Simulation summary

r²SCAN gives wurtzite gallium arsenide (P63mc) (remark: without LO-TO splitting) a highest phonon wavenumber at q = 0 (without LO–TO splitting) of 266 cm^-1. Experimentally, GaAs (P63mc) has a highest zone-centre phonon of 267 cm⁻¹ (nanostructure, Raman scattering at room temperature).

vdW-DF2 predicts that orthorhombic Sr3Ni2O5 (Immm) (-1.2% equibiaxial strain in (100)) has an atomic volume of 14.6 Å3/atom.

PBEsol+SOC predicts that tetragonal TaNbRu2 (P4/mmm) ((001) plane strained biaxially by +2.25%, remaining dimensions unchanged) has a mean density of states in a window of roughly ±0.2 eV centred on EF of 0.936 states/eV per atom.

GGA-PBEsol gives orthorhombic MnFeCoNi5 (Pmm2) ((001) plane strained biaxially by +1%, remaining dimensions unchanged) a mean density of states in a window of roughly ±0.2 eV centred on EF of 0.821 states/eV per atom, a near-EF spin polarization of -18.64 %, a largest on-site spin moment of 3.159 μB, a strain energy per atom of 2.786 meV/atom and an average in-plane normal stress (+ tensile, − compressive) of 4.303 GPa.

GGA-PBE predicts that a 2D form of SnPtSe2S2 (remark: without LO-TO splitting) has a highest phonon wavenumber at q = 0 (without LO–TO splitting) of 321 cm^-1.

PET-MAD-S 1.6 (machine-learned potential) predicts that CoNiB2 (Amm2) (-1.5% biaxial strain in the (001) plane) has an atomic volume of 7.6 Å3/atom.

rev-vdW-DF2 gives hexagonal VPbS2 (P63/mmc) ((11-20) plane strained biaxially by -3%, remaining dimensions unchanged) a strain energy per atom of 25.22 meV/atom and an average in-plane normal stress (+ tensile, − compressive) of -7.009 GPa.

GGA-PBEsol predicts that rock-salt zirconium nitride has a B0 of 270 GPa. Experimentally, it has a bulk modulus of 248 GPa.

GGA-PBEsol predicts that monoclinic Li3SbNi2O6 (C2/m) (C2/m ordering, 56% unlike pairs) has a magnetic moment per atom of 0.33 Bohr magnetons per atom.

GGA-PBE predicts that orthorhombic Sn2GeSiO8 (Pmmm) has a hole eff. mass (directional harmonic avg.) of 1.645 m0, a Voigt–Reuss–Hill shear modulus of 98.11 GPa, a polycrystalline Young's modulus (Hill) of 252.1 GPa, a ν (Hill average) of 0.285 and a longitudinal wave speed cL in a polycrystal of 7.403 km/s.

HSE06@PBE gives HfSnS3Se (P3m1) a calculated bandgap of 1.19 eV.

GGA-PBEsol gives Nowotny–Juza lithium zinc phosphide a static dielectric constant of 15.1. Experiment gives it a static permittivity of 9.6 (zincblende).